Calculated properties

Task: estimate the HSE06@PBE result for α-Sn2P2O7 (space group P21/c) (-1.5% biaxial strain in the (001) plane).
Answer: computed bandgap 4.13 eV

Q: What does PBE give for Pt₃Ge₂ (space group #63) (under uniaxial strain of +2.4% in the [010] direction)?
A: The computed bandgap is 0.00 eV.

Task: estimate the GW (G0W0 from PBE) result for SnSiN2O (space group Cc).
Answer: computed bandgap 3.79 eV

Q: What does GW (G0W0 from PBE) give for Mg₃CTe (space group #221)?
A: The computed bandgap is 1.21 eV.

Task: estimate the r2SCAN result for NiAl₅ (space group #12) (+4.5% (001) biaxial strain, out-of-plane dimension fixed).
Answer: computed bandgap 0.00 eV

Q: What does LDA give for defect chalcopyrite CdGa2Se4 (space group I-4)?
A: The computed bandgap is 1.26 eV.
In experiments on it, the band gap is 2.43 eV (single crystal, photoelectric measurements).

Task: estimate the HSE06@PBE result for ordered WS₀.₂₅Se₁.₇₅ (space group #156) (under uniaxial strain of -2% in the [112̄0] direction).
Answer: computed bandgap 1.16 eV

Task: estimate the LDA (VWN) result for CuBiS₂ (space group #123) (in the NaBiS₂ lattice).
Answer: computed bandgap 0.00 eV
As measured, unstrained CuBiS2 (Pnma) has a band gap of 1.65 eV.

Task: estimate the PBEsol result for LuLaRu₆Si₄ (space group #191) ((0001)-plane biaxial strain: -3%).
Answer: computed bandgap 0.00 eV

Task: estimate the LDA result for PbGeSeTe (space group P4/mmm).
Answer: computed bandgap 0.00 eV

Task: estimate the PBE0+D3(BJ)-ATM result for ordered YSc₀.₅In₀.₅N₂ (space group #8) (+2% (001) biaxial strain, out-of-plane dimension fixed).
Answer: computed bandgap 2.68 eV

Q: What does LDA give for YSc₆InN₈ (space group #25) (+1.5% (001) biaxial strain, out-of-plane dimension fixed)?
A: The computed bandgap is 0.20 eV.

Q: What does PBEsol give for ZrAs (space group P63/mmc) (started as NiAs type)?
A: The computed bandgap is 0.00 eV.

Q: What does HSE06@PBE give for ordered WS₀.₅Se₁.₅ (space group #10) (+2% (001) biaxial strain, out-of-plane dimension fixed)?
A: The computed bandgap is 1.23 eV.

Q: What does r²SCAN+rVV10 give for BiSb₃Se₂Te₄ (space group #6) (remark: doubtful: the gap is so narrow that the bands may be crossed or inverted)?
A: The computed bandgap is 0.07 eV.

Task: estimate the PBEsol result for Na9Si4 (space group Cmcm).
Answer: computed bandgap 0.00 eV

Task: estimate the PBE0@PBE result for ordered In₀.₂₅Ga₀.₇₅N (space group #156).
Answer: computed bandgap 2.27 eV
When In0.25Ga0.75N (alloy, wurtzite, P63mc) is measured, the band gap is 2.71 eV (film, spectroscopic ellipsometry).

Task: estimate the PBEsol result for BeGeAs2 (space group P3m1).
Answer: computed bandgap 0.00 eV

Q: What does PBEsol give for Hf₂ZrSe₆ (space group #71)?
A: The computed bandgap is 0.00 eV.

Task: estimate the HSE06 result for cubic BaTiO3 (space group Pm-3m) (+1.5% biaxial strain in the (001) plane).
Answer: computed bandgap 3.04 eV
As measured, unstrained BaTiO3 (Pm-3m) has a band gap of 3.41 eV (thermal gap from high-temperature equilibrium conductivity (above 600 C), conductivity minimum vs PO2).

Q: What does PBE+D3 give for ordered Cs₀.₅Rb₀.₅H (space group #166)?
A: The computed bandgap is 2.50 eV.

Q: What does PBEsol give for CsMnCl3 (space group R-3m) (remark: not the ground state)?
A: The computed bandgap is 1.03 eV.

Q: What does PBEsol give for Sn2GeSi5 (space group Cm) (+1.6% uniaxial strain along [001])?
A: The computed bandgap is 0.00 eV.

Q: What does HSE06@PBE give for MgSn₃Cd₂O₆ (space group #99) (at a pressure of 1.5 GPa)?
A: The computed bandgap is 0.74 eV.